Simulation summary

[DFT-r2SCAN] Co [Fm-3m], at 20 GPa: calculated bandgap = 0.00 eV [experiment: Co (A1, Fm-3m) at ambient pressure: band gap 0 eV (metallic, no gap)]
[DFT-PBE] intermetallic Ta₂TiCo₉ [#164], +2.4% [0001] uniaxial strain, lateral dimensions fixed: calculated bandgap = 0.00 eV
[PBE0@PBE] potassium niobium oxide K₃NbO₈ [#121], +1.2% (100) biaxial strain: calculated bandgap = 5.89 eV
[GW (G0W0@PBE)] orthorhombic SiSe2 [Ibam]: calculated bandgap = 2.84 eV [experiment: SiSe2 (phase not stated): band gap 2.4 eV]
[revPBE] copper sulfide CuS [#131]: calculated bandgap = 0.00 eV
[revPBE] barium strontium titanium oxide BaSrTi₂O₆ [#6]: calculated bandgap = 2.09 eV [experiment: BaSrTi2O6 (alloy, Pm-3m): band gap 3.46 eV (film, optical absorption edge)]
[DFT-PBEsol] silver copper gallium selenide AgCuGa₂Se₄ [#82], +2% equibiaxial strain in (001), other strain components zero: calculated bandgap = 0.00 eV
[DFT (LDA)] ordered Ga₀.₂₅Al₀.₇₅Sb [#25]: calculated bandgap = 0.00 eV